DFT results

Task: estimate the DFT (PBEsol) result for HfCr2N in Cmmm.
Answer: volume 12 Å³ per atom

Task: estimate the DFT (PBEsol) result for tetragonal K2UO4 (potassium uranate) in I4/mmm ((100) biaxial strain, ε = +3%).
Answer: volume 18 Å³ per atom
Experiment gives unstrained K2UO4 (I4/mmm) a volume of 17.62 Å³/atom (diffraction).

Task: estimate the DFT (PBEsol) result for tetragonal CrHfF6 (chromium hafnium fluoride) in I4/mmm.
Answer: volume 17 Å³ per atom

Q: What does PET-OMat-S (machine-learned potential) give for CdHgZn2Te4 in Pm (-1.2% biaxial strain in the (001) plane)?
A: The volume is 33 Å³ per atom.

Q: What does DFT (PBEsol) give for Sr2Ir in C2/m?
A: The volume is 30 Å³ per atom.

Q: What does HSE12s give for orthorhombic intermetallic TiNbRu2Co2 in Imm2 ((010) biaxial strain, ε = +0.75%)?
A: The volume is 14 Å³ per atom.

Q: What does MACE-MPA-0 (machine-learned potential) give for tetragonal Ru3ZnSi2 (ruthenium zinc silicide) in P4/mmm (at 9 GPa)?
A: The volume is 13 Å³ per atom.

Q: What does r2SCAN meta-GGA give for Ti12FeCo3 in C2/m (-1% biaxial strain in the (001) plane)?
A: The volume is 15 Å³ per atom.